With a study of an altermagnet's splitting in HSE06 (with r²SCAN+rVV10's k-mesh correction), we obtain for CuFeOF3 (P21) an average altermagnetic spin splitting (HSE06) of 0.045 eV. Calculations on hexagonal SrCa2ThS4 (P63/mmc) with DFT-HSE06 yield a theoretical E_gap of 0.26 eV. With DFT-r2SCAN, we obtain for tetragonal CaFe2Si2 (I4/mmm) a ρ of 4.37 g/cm3, an energy relative to competing phases of 27 meV/atom, an atomisation energy per atom of 4.50 eV atom⁻¹ and a density of states at the Fermi energy of 0.37 per eV per atom. With r²SCAN+rVV10, we obtain for orthorhombic InGaS3 (Cmc21) a ρ of 4.18 g/cm3, an energy relative to competing phases of -9 meV/atom and an atomisation energy per atom of 3.78 eV atom⁻¹. With r²SCAN+U, we obtain for monoclinic NaTiMoO4 (P2/m) a volume of 12.9 Å³/atom. With DFT-r2SCAN, we obtain for I2O5 (Pc) a formation energy from the elements of -0.21 eV atom⁻¹. Experiment gives I2O5 (P21/c) a formation enthalpy of -158.07 kJ/mol, or -0.23404 eV/atom (298 K). Calculations on monoclinic SrTi(PO4)2 (C2/m) with DFT-r2SCAN yield a theoretical min. direct gap of 3.04 eV. Calculations on monoclinic Pt3BrCl5 (P21) with DFT-HSE06 yield a theoretical E_gap of 2.19 eV. With r²SCAN+U, we obtain for rhombohedral NaCuMn2O6 (R3) (remark: the magnetic order is undecided) a largest atomic magnetic moment of 2.68 μB and a μ0M of 0.39 T. Calculations on paraelectric hexagonal YMnO3 with DFT-r2SCAN yield a largest atomic magnetic moment of 3.14 μB, a μ0M of 0.00 T and an energy advantage of parallel spin alignment over the best alternative arrangement of -25 meV per magnetic atom. Measurements on YMnO3 (hexagonal, P63cm) find an ordered moment of 3.24 μB (for Mn, 6 K, neutron powder diffraction) and a saturation moment per atom of 0.04 μB (in a saturating field, average per Mn over oxygen-deficient strained film on Al2O3 with coexisting ferromagnetic and antiferromagnetic regions, SQUID magnetometry). With PBEsol+DMFT at 600 K, we obtain for MnSbF8 (C2) (double counting: following, kelvin: 600) a magnetic-ion contribution to the states at the poorer edge of the DMFT gap (0 if there is no gap or a wide band sets it) of 54 %. Calculations on cubic LiCuCo4O8 (F-43m) with DFT-r2SCAN yield a net spin moment of 0.14 Bohr magnetons per atom. With DFT-r2SCAN, we obtain for monoclinic NaCoN (P21/c) a ρ of 3.98 g/cm3 and an atomisation energy per atom of 3.63 eV atom⁻¹. Calculations on orthorhombic CsFePdF6 (Imma) with DFT-r2SCAN yield a ρ of 4.50 g/cm3, an energy relative to competing phases of -5 meV/atom and an atomisation energy per atom of 4.00 eV atom⁻¹. Experiment gives CsFePdF6 (cubic, Fd-3m) a density of 4.51 g/cm³ (X-ray). With DFT-r2SCAN, we obtain for cubic TaRe2Si (Fm-3m) a formation energy from the elements of -0.27 eV atom⁻¹. With DFT-PBE, we obtain for rock-salt NaI a shear modulus μ of 8.3 GPa and a tensile modulus of 21 GPa. When NaI (Fm-3m) is measured, the shear modulus is 8.59 GPa (NaCl structure, polycrystal, 298 K, Voigt-Reuss-Hill average of single-crystal constants, from single-crystal elastic constants) and the Young's modulus is 22 GPa.